DFT results

Task: estimate the r²SCAN result for calcium lanthanum selenide (CaLaSe2) (space group No. 166).
Answer: resistivity at 300 K 41.2 μΩ cm

Task: estimate the HSE result for AuGaTe2 (space group I-42d).
Answer: volume 30.0 Å³/atom

Q: What does GGA-PBEsol give for RbRhTe2 (space group R3m) (remark: without LO-TO splitting)?
A: The highest zone-center phonon is 203 cm-1.

Q: What does HSE give for Y3Sb2Te (space group No. 164) (remark: without LO-TO splitting)?
A: The highest zone-center phonon is 179 cm-1.

Q: What does SevenNet-l3i5 (machine-learned potential) give for the Lu-Ir-Co-In compound LuIrCoIn (space group No. 216)?
A: The formation energy is -0.40 eV/atom.

Task: estimate the BEEF-vdW result for C40 MoSi2 ((10-10) in-plane biaxial strain of -1.2%).
Answer: energy relative to the unstrained cell 6.353 meV/atom and mean in-plane stress, positive in tension -6.194 GPa

Q: What does HSE give for wurtzite-kesterite Cu2ZnSiS4 (under uniaxial strain of -2% in the [100] direction)?
A: The volume is 18.2 Å³/atom.
Measurements on unstrained Cu2ZnSiS4 (Pmn21) find a volume of 18.26 Å³/atom (296 K, diffraction).

Q: What does r²SCAN give for PbBiO2Br (space group No. 107)?
A: The formation energy is -1.39 eV/atom.

Q: What does PBEsol+D3 give for Mg5SeTe4 (space group I-4m2) (-2% biaxial strain in the (001) plane)?
A: The volume is 31.2 Å³/atom.

Task: estimate the r²SCAN result for ilmenite CdSnO3 (space group No. 148).
Answer: lattice constant a 5.476 Å, lattice constant c 15.02 Å, density 7.129 g/cm³, mean distance to the nearest neighbour 2.087 Å, shortest distance from Sn to its first shell of neighbours 2.051 Å and longest distance from Sn to its first shell of neighbours 2.113 Å
Measurements on CdSnO3 (R-3) find a = 5.453, c = 14.96 Å. Measurements on CdSnO3 (perovskite type, Pnma) find a density of 7.615 g/cm³ (X-ray cell volume).

Q: What does PET-MAD-S 1.6 (machine-learned potential) give for SnGe3Si6 (space group No. 44)?
A: The formation energy is 0.04 eV/atom.

Task: estimate the BEEF-vdW result for lanthanum iron carbide (LaFeC) (space group No. 129).
Answer: density of states within about 0.4 eV of the Fermi level 1.063 states/eV per atom